Calculated properties

Task: estimate the PBEsol result for a (110) thin film of MgHfZrAg (about 9 Å thick).
Answer: length of lattice vector a 4.457 Å, cell length b 8.202 Å, average nearest-neighbour interatomic distance 2.861 Å and vertical height h between the lowest and highest atoms 6.787 Å

Q: What does r2SCAN give for La₃TiBi₅ (space group P6₃/mcm)?
A: The length of lattice vector a is 9.802 Å and the c-axis lattice parameter is 6.516 Å.
When it is measured, a = 9.699, c = 6.465 Å (293 K, diffraction).

Task: estimate the r2SCAN result for MnFe₂Co₃ (space group Cmmm).
Answer: length of lattice vector a 2.857 Å, cell length b 4.073 Å, c-axis lattice parameter 11.98 Å, calculated density 8.185 g/cm³, average nearest-neighbour interatomic distance 2.443 Å and minimum distance between any two atoms 2.431 Å

Task: estimate the r2SCAN result for the point defect Ir_Rh in MgZnRhO₄ (space group Imma) (1 in 4).
Answer: length of lattice vector a 5.910 Å, cell length b 6.099 Å, c-axis lattice parameter 8.387 Å, ⟨d⟩ from the doped site to its 6 NNs 1.987 Å and volume change per atom 0.541 %

Q: What does r2SCAN give for the point defect Al_S in Y₂CuS₂Te₂O₁₄ (space group P1̄) (1 in 6)?
A: The length of lattice vector a is 5.083 Å, the cell length b is 7.827 Å, the c-axis lattice parameter is 8.179 Å, the ⟨d⟩ from the doped site to its 4 NNs is 1.757 Å and the volume change per atom is -2.500 %.

Task: estimate the r2SCAN result for the point defect Sn_In in LaCuIn (space group P31m) (1 in 9).
Answer: length of lattice vector a 7.573 Å, c-axis lattice parameter 4.264 Å, ⟨d⟩ from the doped site to its 12 NNs 3.206 Å and volume change per atom 0.024 %

Task: estimate the r2SCAN result for Li substituting for Cu in RuCu3Al8 (space group Pm-3m) (1 in 6).
Answer: length of lattice vector a 5.808 Å, ⟨d⟩ from the doped site to its 8 NNs 2.628 Å and volume change per atom 1.591 %

Task: estimate the r2SCAN result for KNaTl2O2 (space group Cm).
Answer: length of lattice vector a 12.78 Å, cell length b 3.558 Å and c-axis lattice parameter 6.046 Å

Task: estimate the r2SCAN result for Mn2Pd3Cu (space group P4/mmm) (remark: not the ground state).
Answer: length of lattice vector a 3.114 Å, c-axis lattice parameter 8.919 Å, calculated density 9.457 g/cm³, average nearest-neighbour interatomic distance 2.645 Å and average distance between Pd and its 14 nearest neighbours 2.833 Å

Q: What does r2SCAN+D3(BJ) give for the point defect La_Hf (site 1 of 2) in HfSnS₄ (space group P3m1) (1 in 6)?
A: The length of lattice vector a is 3.663 Å, the c-axis lattice parameter is 23.69 Å, the ⟨d⟩ from the doped site to its 6 NNs is 2.934 Å and the volume change per atom is 0.456 %.

Task: estimate the r2SCAN result for RuPt₁₂Pd₃ (space group P4/mmm).
Answer: length of lattice vector a 3.914 Å and c-axis lattice parameter 15.75 Å

Task: estimate the r2SCAN result for the point defect Ca_Mg (12-fold site) in SrMg₆Zn₄ (space group P6̄m2) (1 in 18).
Answer: length of lattice vector a 7.780 Å, c-axis lattice parameter 4.533 Å, ⟨d⟩ from the doped site to its 12 NNs 3.262 Å and volume change per atom 2.110 %

Q: What does r2SCAN give for the point defect Cu_Mg (next to 1 Mg, 3 Ru and 12 Zn) in Mg₃RuZn₈ (space group P3m1) (1 in 9)?
A: The length of lattice vector a is 5.036 Å, the c-axis lattice parameter is 8.087 Å, the ⟨d⟩ from the doped site to its 16 NNs is 2.917 Å and the volume change per atom is -1.035 %.

Q: What does PBEsol give for Ba₂UMnO₆ (space group Fm3̄m)?
A: The length of lattice vector a is 8.358 Å.
As measured, Ba2UMnO6 (Fm-3m) has a = 8.469 Å ((NH4)3FeF6 type).

Task: estimate the r2SCAN result for Ta substituting for Zr (site 1 of 3) in Zr5Ga2C3 (space group C2/m) (1 in 15).
Answer: length of lattice vector a 5.763 Å, cell length b 3.326 Å, c-axis lattice parameter 16.84 Å, ⟨d⟩ from the doped site to its 6 NNs 2.320 Å and volume change per atom -1.315 %

Q: What does r2SCAN give for the point defect Zr_Sn in delta-AuSn (1 in 16)?
A: The length of lattice vector a is 4.349 Å, the c-axis lattice parameter is 5.605 Å, the ⟨d⟩ from the doped site to its 6 NNs is 2.836 Å and the volume change per atom is -0.213 %.

Q: What does r2SCAN give for TiVO3 (space group R-3)?
A: The length of lattice vector a is 5.053 Å and the c-axis lattice parameter is 13.96 Å.

Q: What does HSE06 give for LiCaAs (space group P4/nmm)?
A: The length of lattice vector a is 4.246 Å, the c-axis lattice parameter is 6.906 Å, the calculated density is 3.253 g/cm³, the average nearest-neighbour interatomic distance is 2.780 Å and the minimum distance between any two atoms is 2.660 Å.

Task: estimate the PBEsol result for InGa₆Sb₇ (space group P1).
Answer: length of lattice vector a 4.366 Å, cell length b 9.750 Å and c-axis lattice parameter 10.68 Å

Q: What does r2SCAN give for the point defect Ga_Si in Y₂Fe₂CSi₂ (space group C2/m) (1 in 8)?
A: The length of lattice vector a is 10.56 Å, the cell length b is 3.934 Å, the c-axis lattice parameter is 6.743 Å, the ⟨d⟩ from the doped site to its 3 NNs is 2.366 Å and the volume change per atom is 0.850 %.

Q: What does r2SCAN give for Heusler ZrAu2In (space group Fm-3m)?
A: The length of lattice vector a is 6.770 Å.
In the lab, it shows a = 6.73 Å (diffraction).

Q: What does r2SCAN give for MgCd2ZnO4 (space group P3m1)?
A: The length of lattice vector a is 3.399 Å and the c-axis lattice parameter is 22.35 Å.

Q: What does r2SCAN give for vanadium at the Co position in Heusler MnCo₂Sn (1 in 16) (remark: doubtful)?
A: The length of lattice vector a is 5.978 Å, the ⟨d⟩ from the doped site to its 8 NNs is 2.638 Å and the volume change per atom is 1.394 %.

Q: What does r2SCAN give for Ba₄P₂S (space group I4₁/amd)?
A: The length of lattice vector a is 9.442 Å and the c-axis lattice parameter is 13.33 Å.